Calculated properties

DFT (PBEsol) gives ordered MgScMo0.5W0.5O4 (C2/m, no. 12) (uniaxial strain ε = +1.5% along [010]) (remark: not the ground state; doubtful: two programs disagree under PBEsol) a largest spin moment on one atom of 0.924 μB and an energy relative to the unstrained cell of 1.644 meV/atom.

HSE06 hybrid DFT predicts that rhombohedral LaFeO3 (R-3c) (at 7.5 GPa) has a largest spin moment on one atom of 4.160 μB. Experimentally, LaFeO3 (orthorhombic perovskite, Pnma) at ambient pressure has an ordered moment of 3.9 μB (for Fe).